DFT results

GGA-PBEsol gives Mo2WTaC4 (space group No. 156) a lowest optical phonon frequency at Γ (imaginary shown as negative) of 117.4 cm-1, a phonon-limited in-plane resistivity ρab at room temperature of 19.39 μΩ-cm, a ρc (phonon-limited, 300 K) of 48.90 μΩ-cm, an electron-phonon coupling constant λ of 0.330 and a mean free path le of conduction electrons at room temperature of 8.120 nm.
HSE predicts that high-pressure δ-vanadium pentoxide has a mean V–neighbor distance (6 nearest neighbors) of 1.911 Å.
r²SCAN gives zinc telluride (space group No. 186) (at 4 gigapascals) a lowest optical phonon frequency at Γ (imaginary shown as negative) of 25.95 cm-1.
GGA-PBEsol predicts that cobalt diboride (space group No. 194) (remark: without LO-TO splitting) has a highest optical phonon frequency at Γ of 706 cm-1.
HSE predicts that titanium aluminide (space group No. 227) has a magnetic moment of 0.9 μB per atom.
GGA-PBEsol gives InLu2Sc6S3 (space group No. 12) a density of states within about 0.4 eV of the Fermi energy of 0.977 states/eV per atom, a G_VRH of 33.42 GPa, an E_VRH of 86.22 GPa, a Poisson's ratio (Voigt–Reuss–Hill average) of 0.290, a polycrystalline longitudinal sound velocity of 4.564 km s⁻¹ and a polycrystalline shear wave velocity of 2.483 km s⁻¹.
rVV10 gives Ti3Te4 (space group No. 166) a magnetic moment of 0.5 μB per atom.
HSE predicts that ordered Rb0.2Cs0.2K0.6F (space group No. 8) has a cell volume per atom of 22 Å³/atom.
LDA predicts that Bi2Sb2S3 (space group No. 166) (remark: without LO-TO splitting) has a highest optical phonon frequency at Γ of 245 cm-1.
PET-OMAD-S (machine-learned potential) gives RuTiNbC (space group No. 187) (remark: without LO-TO splitting) a highest optical phonon frequency at Γ of 636 cm-1.
r²SCAN+SOC predicts that InSnF5 (space group Immm) (+1.5% biaxial strain in the (001) plane) has a strain energy of 2.741 meV/atom and an average in-plane stress (tensile positive) of 1.363 GPa.
MACE-MPA-0 (machine-learned potential) gives ordered HfAuIn0.5Ga0.5 (space group No. 115) a highest phonon frequency at q = 0 for the cell used in the calculation of 165.8 cm-1 and a ΔE_mix vs. F-43m HfAuIn and F-43m HfAuGa of 11.95 meV/atom.
mBEEF predicts that ordered HgGeP1.5Sb0.5 (space group No. 5) (same cell size and shape as Hg2Ge2P3As) has a calculated band gap of 0.2 eV.
SevenNet-l3i5 (machine-learned potential) gives Ni3Rh2 (space group No. 71) (-1% biaxial strain parallel to (100)) a cell volume per atom of 12 Å³/atom.
r²SCAN predicts that Co2NiCu3Sn6 (space group R-3) (at 16 GPa) (remark: without LO-TO splitting) has a highest optical phonon frequency at Γ of 310 cm-1.
PET-OMat-S (machine-learned potential) gives wurtzite cadmium selenide (space group No. 186) (+2% biaxial strain parallel to (10-10)) a cell volume per atom of 30 Å³/atom. Experiment gives unstrained CdSe (P63mc) a volume of 28.05 Å³/atom (diffraction).
GGA-PBEsol gives Pd2V3 (space group No. 139) a resistivity ρ at 300 K of 22 μΩ-cm.
PET-OMAD-S (machine-learned potential) predicts that ordered In0.5Ga0.25Al0.25P (space group No. 115) (remark: without LO-TO splitting) has a highest optical phonon frequency at Γ of 420 cm-1.
GAM predicts that Pb2O3 (space group P21/c) (at 12 GPa) has a calculated band gap of 1.2 eV.
HSE gives HfZr2As4 (space group I-42d) a cell volume per atom of 19 Å³/atom.
r²SCAN predicts that BaSe2Te (space group No. 9) (remark: doubtful: it relaxed to a cell whose proportions differ from the given one's by over 8%) has a lowest optical phonon frequency at Γ (imaginary shown as negative) of 25.69 cm-1.
GGA-PBEsol predicts that Ti3Si5 (space group No. 189) has a cell volume per atom of 14 Å³/atom.
r²SCAN gives Al2ZnSeTe3 (space group No. 1) (remark: without LO-TO splitting) a highest optical phonon frequency at Γ of 346 cm-1.
LDA predicts that Bi3CuO6 (space group No. 10) (remark: doubtful) has a hole conductivity effective mass (directional harmonic mean) of 2.324 m₀.